First-principles data

GeSb2Se4, 2D slab; SevenNet-0 (machine-learned potential) (remark: without LO-TO splitting); highest zone-center phonon frequency 192 cm-1
ZrSSe in P63mc, at 1 GPa; DFT (LDA); density of states within about 0.2 eV of the Fermi level 0.284 states/eV per atom
ordered Ge0.5Si0.5O2 in Cmmm, no. 65, under biaxial strain of +1.6% in the (001) plane, other dimensions fixed; HSE06@PBE; theoretical smallest direct gap 4.273 eV
gray selenium (Se); PBE+D3(BJ); volume 24.4 Å³/atom; vs observed: volume 26.10 Å³/atom (diffraction)
F5NiV in C2/c, no. 15; DFT-r2SCAN; largest spin moment on one atom 1.890 μB
ordered Hf0.75Zr0.25O2 in P-4m2, no. 115; BLYP; mean electron effective mass 0.98 m_e
ReSeTe in P-6m2; PBE+D3(BJ); volume 21.6 Å³/atom
B2 CoGa in Pm-3m, -4.5% biaxial strain in the (001) plane, other dimensions held; PET-MAD-S 1.6 (machine-learned potential) (remark: without LO-TO splitting); highest zone-center phonon frequency 306 cm-1
ordered Ta0.2Nb0.8N in C2/m, no. 12; MACE-MPA-0 (machine-learned potential); formation energy -0.95 eV/atom
AgCu2Sn in P-6m2, no. 187; PET-OMat-S (machine-learned potential); bulk modulus 81 GPa
BaSrTi2O6 in P4/mmm, +3% biaxial strain in the (001) plane; DFT-PBEsol; volume 12.8 Å³/atom
ordered GaSe0.5S0.5, 2D slab; DFT-r2SCAN (remark: without LO-TO splitting); highest zone-center phonon frequency 340 cm-1
potassium hexafluoronickelate(IV) in Fm-3m, no. 225; DFT-PBEsol; mean electron effective mass 2.72 m_e
FeCl2 in R-3m, +0.75% biaxial strain in the (0001) plane; LDA (VWN); theoretical band gap 0.00 eV
ZnSiO3 in R32, -1% uniaxial strain along [0001]; HSE06@PBE; theoretical smallest direct gap 5.789 eV
Nb2O6SrTa in Amm2, no. 38; MACE-MPA-0 (machine-learned potential); bulk modulus 139 GPa
corundum-type gallium oxide, under uniaxial strain of +1% in the [0001] direction; DFT-r2SCAN; mean transverse strain -0.226 %
ordered AlP0.25As0.75 in Amm2, no. 38, ε_biax = +0.75% in the (001) plane; DFT (LDA); theoretical smallest direct gap 1.408 eV
wurtzite aluminum phosphide in P63mc, no. 186, under uniaxial strain of +1% in the [1-100] direction; PET-OMAD-S (machine-learned potential) (remark: without LO-TO splitting); highest zone-center phonon frequency 430 cm-1
FeVO2F4 in P31; PBE+U; lattice constant a 5.321 Å; lattice constant c 13.27 Å
tetragonal hafnium oxide; PET-MAD-S 1.6 (machine-learned potential); volume 11.1 Å³/atom; vs observed: HfO2 (P21/c): volume 11.53 Å³/atom (diffraction)
Co3Te4 in Fd-3m, no. 227; DFT-r2SCAN; density of states within about 0.4 eV of the Fermi level 0.600 states/eV per atom
cadmium tin phosphide in P3m1, no. 156, under uniaxial strain of +1% in the [11-20] direction; DFT-PBEsol; theoretical band gap 0.00 eV; vs observed: unstrained CdSnP2 (I-42d): band gap 1.17 eV
InCuH2O2 in P-4m2; MACE-MPA-0 (machine-learned potential); volume 11.5 Å³/atom
Sb2Te3 in R-3m; PBE+D3(BJ); bulk modulus 40 GPa; vs observed: bulk modulus 40 GPa (equation of state with B' = 4.0)
ordered TaGa0.5Al0.5 in Cmmm, no. 65; MACE-MPA-0 (machine-learned potential) (remark: without LO-TO splitting); highest zone-center phonon frequency 259 cm-1
CaGe2Pd2 in I4/mmm, no. 139, under biaxial strain of +3% in the (001) plane, other dimensions fixed; SCAN; density of states within about 0.2 eV of the Fermi level 0.499 states/eV per atom
MgGeN2 in R-3m; MACE-MPA-0+D3(BJ) (machine-learned potential); volume 9.6 Å³/atom
AlCo2CuO4 in C2/m, no. 12; PET-OMAD-S (machine-learned potential); lowest optical phonon at the zone centre (negative if imaginary) 101.4 cm⁻¹
AlMo4W3 in P2, no. 3, [010], [100] shear strain component = +3.6%; DFT-r2SCAN; density of states within about 0.2 eV of the Fermi level 0.515 states/eV per atom; energy relative to the unstrained cell 7.074 meV/atom; shear stress 4.017 GPa
MgO4Sn3 in P4mm, no. 99; rev-vdW-DF2; volume 17.9 Å³/atom
ordered In0.5Ga0.25Al0.25Sb in P3m1, no. 156; DFT (LDA) (remark: doubtful: it includes the strain energy of another functional's geometry); formation energy -0.07 eV/atom